G₀W₀@r²SCAN gives KErTe2 [#166] (remark: 4f levels left out) a calculated difference between the direct and fundamental G0W0 band gaps without excitonic effects of 1.07 eV.
DFT-r2SCAN gives a neutral v_Cu center in CsCuZrSe3 [#63] (copper chemical potential at its upper limit) an energy of formation of 0.7 eV.
optB86b-vdW gives CaAs2O6 [#162] an atomic volume of 12 Å³/atom.
DFT-r2SCAN predicts that a (10-1)-oriented Ta5Nb5Mo2 surface [#12] has a surface energy γ of 2.7 J m-2.
DFT-HSE06 gives Ba8Sr8Ca8Mo7SeO48 [#216] a calculated band gap in the presence of spin-orbit coupling of 3.49 eV.
the study of a defect (r²SCAN, against HSE06's band edges) gives interstitial F in Y3Ga5O12 [Ia-3d] an E_f(defect) at EF = (EV + EC)/2 for the most favorable chemical potentials of 2.83 eV and an energy to form the interstitial from its elemental reservoir at a mid-gap Fermi level of -0.33 eV.
a learned potential, at 300 K with vibrations, on a structure that the potential relaxed and DFT didn't gives rock-salt ZrN [#225] a mean atomic volume at T = 300 K from a machine-learned force field with lattice vibrations of 11.94 Å³/atom. As measured, it has a volume of 11.99 Å³/atom (diffraction).
DFT-r2SCAN predicts that Ba3CaRu2O9 [#194] has an atomic volume of 15 Å³/atom. Experimentally, Ba3CaRu2O9 (P63/mmc) has a volume of 14.60 Å³/atom (diffraction).